Compound & Symmetry & Case & Method & Remark & Result & expt. \\
\hline
Ti2IrCo5 & Amm2 & - & GGA-PBEsol & - & formation energy per atom -0.33 eV per atom & - \\
Ti-W compound Ti2W & I4/mmm & - & HSE & - & formation energy per atom 0.11 eV per atom & - \\
AlB2-type ScB2 & P6/mmm & - & r²SCAN & - & electronic density of states near the Fermi level (within about 0.4 eV) 0.273 states/eV per atom; directionally averaged bare plasma frequency 5.567 eV; basal-plane Drude plasma energy ħω_p 5.689 eV; c-axis Drude plasma frequency 5.314 eV; direction-averaged resistivity scaling figure of merit (ρ0λ) 10.63 10⁻¹⁶ Ω m²; resistivity–mean free path product in the basal plane 10.01 10⁻¹⁶ Ω m² & - \\
Hf-Mo-Pt compound Hf2MoPt & Fm-3m & - & TM & - & formation energy per atom -0.62 eV per atom & - \\
Al2BPAs2 & P3m1 & - & PET-MAD-S 1.6 (machine-learned potential) & - & volume 19.1 Å3/atom & - \\
Li2HgGeS2Te2 & C2 & - & r²SCAN & - & volume 25.7 Å3/atom & - \\
LaPtI & P-3m1 & - & r2SCAN+D3(BJ) & - & volume 32.4 Å3/atom & - \\
sodium iridium selenide NaIrSe2 & R3m & - & GGA-PBEsol & - & incompressibility 62 GPa & - \\
lanthanum palladium silicide LaPdSi & I41md & - & HSEsol & - & lowest optical phonon frequency at Γ (imaginary shown as negative) 73.73 1/cm & - \\
tantalum niobium titanium carbide TaNb3Ti2C3 & P3m1 & - & rVV10 & doubtful: it includes the strain energy of another functional's geometry & formation energy per atom -0.53 eV per atom & - \\
Na2Mg2PAs & P4mm & - & PET-OMAD-S (machine-learned potential) & without LO-TO splitting & maximum zone-center phonon frequency (no LO-TO splitting) 336 1/cm & - \\
In2AlPSb2 & Cm & - & GGA-PBEsol & - & incompressibility 53 GPa & - \\
scandium rhodium boride ScRh3B2 & P6/mmm & under +4.5% shear between [0001] and [1-100] & HSE & - & electronic density of states near the Fermi level (within about 0.2 eV) 0.286 states/eV per atom; strain energy per atom 9.965 meV per atom; stress in shear 5.701 GPa & - \\
Na2BrCl & Cmmm & - & GGA-PBEsol & doubtful: the cell and its end members may not have kept one structure & formation energy referenced to the P42/mnm phases of NaBr and NaCl 1.193 meV per atom & - \\
PdIn2SnBi & P3m1 & on the lattice of CuIn2SnBi & LDA (VWN) & - & electronic density of states near the Fermi level (within about 0.2 eV) 0.454 states/eV per atom & - \\
bct Si & I4/mmm & +1.5% uniaxial strain parallel to [001] & spline MEAM (force field) & - & volume 20.9 Å3/atom & unstrained Si (Fd-3m): volume = 20.02 Å³/atom (298 K, diffraction) \\
magnesium silver aluminum telluride Mg2AgAlTe4 & I-42m & - & DD-PBE0 & - & calculated band gap Eg 2.71 eV & - \\
barium cadmium fluoride BaCd2F6 & Immm & - & GGA-PBEsol & - & incompressibility 86 GPa & - \\
rhodium palladium arsenide RhPdAs & F-43m & - & PET-OMat-S (machine-learned potential) & - & shear modulus (VRH average) 39.60 GPa; E_VRH 109.1 GPa; second-order elastic constant C11 191.2 GPa; second-order elastic constant C12 128.1 GPa; second-order elastic constant C44 46.11 GPa; ν_VRH 0.378 & - \\
Y2ScGaN4 & Pmmm & - & GGA-PBEsol & - & lowest optical phonon frequency at Γ (imaginary shown as negative) -220.1 1/cm & - \\
Ti-Nb-Au compound TiNbAu & P4/nmm & P = 16 GPa & PBEsol+SOC & - & calculated band gap Eg 0.00 eV & - \\
D019 Fe3Ga & - & -0.8% uniaxial strain parallel to [0001] & HSE & doubtful & lowest optical phonon frequency at Γ (imaginary shown as negative) 87.19 1/cm & - \\
In5N2As3 & Imm2 & - & r²SCAN & - & formation energy per atom -0.13 eV per atom & - \\
Hg2Cd2Se3Te & Pm & - & HSE & - & calculated band gap Eg 0.32 eV & - \\
InGaAlVAs4 & Pm & - & PBEsol+DMFT & - & largest long-lived d-shell local moment in the paramagnetic state 2.213 μ_B; instantaneous d-shell moment (maximum over sites) 2.579 μ_B & - \\
barium magnesium cadmium germanide Ba2MgCd3Ge4 & C222 & - & r²SCAN & - & volume 24.9 Å3/atom & - \\
Sr2Ga2Al2TeS7 & Cm & -1.2% uniaxial strain parallel to [100] & PET-OMAD-S (machine-learned potential) & - & volume 23.7 Å3/atom & - \\
scandium aluminum fluoride Sc2AlF9 & P-3m1 & -2.4% biaxial (0001) strain at constant perpendicular cell length & r2SCAN+D3(BJ)-ATM & - & strain energy per atom 13.07 meV per atom; average of the two in-plane principal stresses (tension taken as positive) -6.282 GPa & - \\
Sr-Au-Ga compound SrAu2Ga & R-3m & - & HISS & - & incompressibility 59 GPa & - \\
InGaAl2N4 & Pmm2 & - & HSE & - & calculated Eg^dir 2.983 eV & - \\
ordered Cd0.75Hg0.25Pt & I4/mmm & - & GGA-PBEsol & - & electronic density of states near the Fermi level (within about 0.2 eV) 0.261 states/eV per atom; shear modulus (VRH average) 52.30 GPa; E_VRH 142.4 GPa; second-order elastic constant C11 218.8 GPa; second-order elastic constant C12 137.3 GPa; second-order elastic constant C13 153.9 GPa & - \\
HCl & P63mc & - & GGA-PBEsol & - & volume 20.8 Å3/atom & HCl (Cmc21): volume = 19.77 Å³/atom (diffraction) \\